{"compound": "LaZrNO₂", "space_group": "Pmma, No. 51", "system": "2.5 GPa", "method": "SevenNet-l3i5 (machine-learned potential)", "average volume per atom [Å^3/atom]": 14.6}
{"compound": "Sn₃Si₄Ge₇", "space_group": "R3m, No. 160", "system": "R3m chemical order, 43% hetero-pairs", "method": "AM05", "average volume per atom [Å^3/atom]": 24.8}
{"compound": "Cd₃Sn₂CuO₆", "space_group": "P4mm, No. 99", "method": "LDA", "average volume per atom [Å^3/atom]": 14.5}
{"compound": "Zr₃TiSiAl₃", "space_group": "Pm, No. 6", "method": "PBE", "average volume per atom [Å^3/atom]": 18.1}
{"compound": "m-HfO₂", "method": "PET-OMAD-S (machine-learned potential)", "average volume per atom [Å^3/atom]": 11.3, "experiment": "volume = 11.53 Å³/atom (diffraction)"}
{"compound": "ordered Hf₀.₇₅Ti₀.₂₅O₂", "space_group": "P4̄m2, No. 115", "method": "PET-OMat-S (machine-learned potential)", "average volume per atom [Å^3/atom]": 11.0}
{"compound": "ordered NaCl₀.₅Br₀.₅", "space_group": "R3̄m, No. 166", "method": "PBEsol", "average volume per atom [Å^3/atom]": 24.1}
{"compound": "Ni2Al5", "space_group": "R-3m", "method": "PBEsol", "average volume per atom [Å^3/atom]": 13.9}